Computed values

- TiSi2C3 (I-4m2): PBEsol on HSE06 bands+SOC mean mobility of electrons over crystal directions at 300 K 66.84 cm²/Vs, ab-plane electron mobility μe at T = 300 K 96.45 cm²/Vs, electron mobility μe in the c direction at 300 K 7.613 cm²/Vs, directionally averaged electron mobility in the plane of the applied strain at T = 300 K 96.45 cm²/Vs, out-of-plane component of the electron mobility μn under in-plane strain (300 K) 7.613 cm²/Vs
- Hf2ZrC3 (P-3m1): DFT (PBEsol) e-ph resistivity at 300 K (I ∥ ab) 14.96 μΩ·cm, c-axis electron-phonon resistivity at 300 K 14.71 μΩ·cm, dimensionless electron–phonon coupling λel-ph 0.184, electron mean free path λ (300 K) 22.77 nm
- MgS (P63mc): PET-OMAD-S (machine-learned potential) (remark: without LO-TO splitting) maximum zone-center phonon frequency (no LO-TO splitting) 386 cm⁻¹ [observed: MgS (Fm-3m): highest zone-centre phonon = 240 cm⁻¹ (infrared spectroscopy)]
- ordered Rb₀.₇₅K₀.₂₅Cl (Pm3̄m): PET-OMAD-S (machine-learned potential) atomic volume 34.0 Å³ per atom
- cubic BAs (F-43m): DFT (PBE) (remark: doubtful) conduction-band effective mass 0.29 m₀
- beta-Li₃Sb: DFT (PBEsol) computed direct gap Eg,dir 2.452 eV [observed: Li3Sb (Fm-3m): smallest direct gap = 3.1 eV (film, optical)]
- C₂VW (P6̄m2): PET-OMAD-S (machine-learned potential) lowest optical phonon frequency at Γ (imaginary shown as negative) 222.8 cm⁻¹
- zincblende AlAs (F4̄3m), [110] axis strained uniaxially by -2.4%: PBEsol+D3 computed band gap 1.10 eV [observed: unstrained AlAs (F-43m): band gap = 2.16 eV (298 K)]